First-principles data

Compound & Symmetry & System & measured & Theory & Volume [Å³/atom] \\
\hline
tetragonal LiS$_2$Y & I4$_1$/amd & -1.6% biaxial strain in the (001) plane & - & r²SCAN & 20.2 \\
orthorhombic CoGe$_2$ (cobalt digermanide) & Cmce & -1.5% biaxial strain in the (001) plane & - & r²SCAN & 13.8 \\
hexagonal Mn3Ge & P63/mmc & - & - & r²SCAN & 14.1 \\
orthorhombic Pb$_2$Se$_3$Sn & Immm & - & - & BEEF-vdW & 30.2 \\
monoclinic AlClS & C2/m & - & - & r2SCAN+D3(BJ) & 23.6 \\
HfPbO4 & Pmmm & - & - & GGA-PBEsol & 13.2 \\
tetragonal Al$_2$LaSc & P4/mmm & - & - & BEEF-vdW & 23.3 \\
tetragonal Cl$_5$Cs$_2$OW & I4mm & - & - & HSEsol & 28.8 \\
monoclinic Cu$_2$Te$_3$Zr & C2/m & at 2 GPa & - & GGA-PBEsol & 23.1 \\
rhombohedral Ge$_2$HfNb & R$\bar{3}$m & - & - & TPSS & 18.8 \\
HfReSn2S8 & C2/m & - & - & HSE & 23.1 \\
tetragonal CuS$_2$Y & P$\bar{4}$2$_1$m & - & CuS2Y (Pnma): volume 21.06 Å³/atom (diffraction) & r2SCAN+D3(BJ) & 20.2 \\
tetragonal GeLi$_2$MgS$_4$ & I$\bar{4}$ & - & - & WC & 20.9 \\
tetragonal BaPRu & P4/nmm & - & - & r2SCAN+D3(BJ) & 26.8 \\
rhombohedral CsF$_6$Rb$_2$Rh & R$\bar{3}$ & - & - & r²SCAN & 20.2 \\
tetragonal AlInS$_4$Zn & I$\bar{4}$ & +1.5% biaxial strain in the (100) plane & - & r²SCAN & 23.0 \\